{"formula": "C2 Ge1 Mn6 Sn1", "sg": "P4/mmm, #123", "xc": "SevenNet-0 (machine-learned potential)", "elastic stiffness constant C44 [GPa]": 22.52}
{"formula": "NiFe2Co intermetallic", "sg": "P-6m2, #187", "xc": "MEAM (force field)", "elastic stiffness constant C44 [GPa]": 59.45, "Poisson's ratio (Hill)": 0.339, "polycrystalline longitudinal elastic wave velocity vl [km s⁻¹]": 5.873, "transverse wave speed cT in a polycrystalline solid [km s⁻¹]": 2.902, "Debye temperature derived from elastic moduli [K]": 430.6}
{"formula": "Cd4 S2 Se1 Te1", "sg": "P3m1, #156", "xc": "PBE", "elastic stiffness constant C44 [GPa]": 12.61, "Poisson's ratio (Hill)": 0.354, "polycrystalline longitudinal elastic wave velocity vl [km s⁻¹]": 3.562, "transverse wave speed cT in a polycrystalline solid [km s⁻¹]": 1.694, "Debye temperature derived from elastic moduli [K]": 183.8}
{"formula": "B2 RuAl", "sg": "Pm-3m", "xc": "PBEsol", "elastic stiffness constant C44 [GPa]": 136.5, "Poisson's ratio (Hill)": 0.279, "polycrystalline longitudinal elastic wave velocity vl [km s⁻¹]": 6.797, "transverse wave speed cT in a polycrystalline solid [km s⁻¹]": 3.766, "Debye temperature derived from elastic moduli [K]": 528.0, "experiment": "Poisson's ratio = 0.28 (polycrystal, experimental column of Table 8)"}
{"formula": "potassium sodium bromide (K2Na3Br5)", "sg": "I4/mmm, #139", "xc": "PET-MAD-S 1.6 (machine-learned potential)", "elastic stiffness constant C44 [GPa]": 7.45, "Poisson's ratio (Hill)": 0.256, "polycrystalline longitudinal elastic wave velocity vl [km s⁻¹]": 3.346, "transverse wave speed cT in a polycrystalline solid [km s⁻¹]": 1.916, "Debye temperature derived from elastic moduli [K]": 202.9}
{"formula": "NaCl-type SnSb", "xc": "LDA", "elastic stiffness constant C44 [GPa]": 17.82}
{"formula": "NiPd", "sg": "P4/mmm", "case": "P4/mmm order with 22% unlike pairs", "xc": "MEAM (force field)", "elastic stiffness constant C44 [GPa]": 84.60, "Poisson's ratio (Hill)": 0.343, "polycrystalline longitudinal elastic wave velocity vl [km s⁻¹]": 5.109, "transverse wave speed cT in a polycrystalline solid [km s⁻¹]": 2.499, "Debye temperature derived from elastic moduli [K]": 355.9}
{"formula": "indium gallium aluminum arsenide (InGaAlAs3)", "sg": "P3m1, #156", "xc": "PET-OMat-S (machine-learned potential)", "elastic stiffness constant C44 [GPa]": 28.56, "Poisson's ratio (Hill)": 0.262, "empirically predicted hardness HV [GPa]": 4.858, "polycrystalline longitudinal elastic wave velocity vl [km s⁻¹]": 4.597, "transverse wave speed cT in a polycrystalline solid [km s⁻¹]": 2.612, "Debye temperature derived from elastic moduli [K]": 293.3}
{"formula": "hexagonal WSi2", "xc": "PBE", "elastic stiffness constant C44 [GPa]": 136.8}
{"formula": "Ru2Co2PtAl5", "sg": "P4mm", "xc": "MACE-MPA-0 (machine-learned potential)", "elastic stiffness constant C44 [GPa]": 107.3, "Poisson's ratio (Hill)": 0.280, "polycrystalline longitudinal elastic wave velocity vl [km s⁻¹]": 6.267, "transverse wave speed cT in a polycrystalline solid [km s⁻¹]": 3.467, "Debye temperature derived from elastic moduli [K]": 488.9}
{"formula": "SrAl2Ag", "sg": "P4/mmm", "xc": "PET-OMat-S (machine-learned potential)", "elastic stiffness constant C44 [GPa]": 39.50, "Poisson's ratio (Hill)": 0.285}
{"formula": "Al1 As1 In2 P2", "sg": "P3m1, #156", "xc": "PET-MAD-S 1.6 (machine-learned potential)", "elastic stiffness constant C44 [GPa]": 29.53}
{"formula": "Ni2 O1 S1", "sg": "P4/mmm, #123", "xc": "PET-MAD-S 1.6 (machine-learned potential)", "elastic stiffness constant C44 [GPa]": 39.71, "Poisson's ratio (Hill)": 0.355, "polycrystalline longitudinal elastic wave velocity vl [km s⁻¹]": 6.124, "transverse wave speed cT in a polycrystalline solid [km s⁻¹]": 2.901, "Debye temperature derived from elastic moduli [K]": 439.0}
{"formula": "α-quartz SiO2", "sg": "P3221", "xc": "Vashishta (force field)", "elastic stiffness constant C44 [GPa]": 32.05, "Poisson's ratio (Hill)": 0.212, "polycrystalline longitudinal elastic wave velocity vl [km s⁻¹]": 5.322, "transverse wave speed cT in a polycrystalline solid [km s⁻¹]": 3.217, "Debye temperature derived from elastic moduli [K]": 455.2, "experiment": "C44 = 58.2 GPa (α quartz, single crystal), Poisson's ratio = 0.08 (quartz), longitudinal speed of sound = 5970 m/s, or 5.97 km/s (quartz, mean over crystal orientations), transverse speed of sound = 4.09 km/s (295 K, Voigt-Reuss-Hill average of measured elastic constants), Debye temperature = 572 K (α, calorimetric, from low-temperature specific heat)"}
{"formula": "half-Heusler TaFeSb", "sg": "F-43m", "xc": "PBE+U", "elastic stiffness constant C44 [GPa]": 72.19, "Poisson's ratio (Hill)": 0.286, "polycrystalline longitudinal elastic wave velocity vl [km s⁻¹]": 5.068, "transverse wave speed cT in a polycrystalline solid [km s⁻¹]": 2.773, "Debye temperature derived from elastic moduli [K]": 355.9}
{"formula": "B2 NiAl", "sg": "Pm-3m", "xc": "LAK", "elastic stiffness constant C44 [GPa]": 141.5, "Poisson's ratio (Hill)": 0.280, "polycrystalline longitudinal elastic wave velocity vl [km s⁻¹]": 7.152, "transverse wave speed cT in a polycrystalline solid [km s⁻¹]": 3.951, "Debye temperature derived from elastic moduli [K]": 571.9, "experiment": "C44 = 112.1 GPa (single crystal), Poisson's ratio = 0.31 (CsCl type (B2))"}
{"formula": "As1 In3 Sb2", "sg": "I-4m2, #119", "xc": "PET-OMAD-S (machine-learned potential)", "elastic stiffness constant C44 [GPa]": 29.31, "Poisson's ratio (Hill)": 0.295, "empirically predicted hardness HV [GPa]": 3.267, "polycrystalline longitudinal elastic wave velocity vl [km s⁻¹]": 3.624, "transverse wave speed cT in a polycrystalline solid [km s⁻¹]": 1.955, "Debye temperature derived from elastic moduli [K]": 203.8}
{"formula": "Zn4S3Se", "sg": "P3m1", "xc": "PET-OMAD-S+D3(BJ) (machine-learned potential)", "elastic stiffness constant C44 [GPa]": 25.92}
{"formula": "yttrium indium nitride (YInN2)", "sg": "R-3m, #166", "xc": "PET-OMat-S (machine-learned potential)", "elastic stiffness constant C44 [GPa]": 59.97, "Poisson's ratio (Hill)": 0.292, "polycrystalline longitudinal elastic wave velocity vl [km s⁻¹]": 5.989, "transverse wave speed cT in a polycrystalline solid [km s⁻¹]": 3.244, "Debye temperature derived from elastic moduli [K]": 448.9}
{"formula": "In4TeSeS2", "sg": "P3m1", "xc": "PET-OMAD-S+D3(BJ) (machine-learned potential)", "elastic stiffness constant C44 [GPa]": 8.04}
{"formula": "Zn5S4Te", "sg": "I-4m2", "xc": "Stillinger-Weber (force field)", "elastic stiffness constant C44 [GPa]": 23.88, "Poisson's ratio (Hill)": 0.363, "polycrystalline longitudinal elastic wave velocity vl [km s⁻¹]": 5.263, "transverse wave speed cT in a polycrystalline solid [km s⁻¹]": 2.443, "Debye temperature derived from elastic moduli [K]": 293.8}
{"formula": "TaMoRu3Co3 intermetallic", "sg": "P4mm, #99", "xc": "MACE-MPA-0 (machine-learned potential)", "elastic stiffness constant C44 [GPa]": 150.6, "Poisson's ratio (Hill)": 0.297, "polycrystalline longitudinal elastic wave velocity vl [km s⁻¹]": 5.879, "transverse wave speed cT in a polycrystalline solid [km s⁻¹]": 3.159, "Debye temperature derived from elastic moduli [K]": 442.5}
{"formula": "Ag1 Cu1 Ga1 In1 O4", "sg": "P3m1, #156", "xc": "SevenNet-0 (machine-learned potential)", "elastic stiffness constant C44 [GPa]": 13.29}
{"formula": "PbZnSeTe", "sg": "P3m1", "xc": "PBE", "elastic stiffness constant C44 [GPa]": -15.53}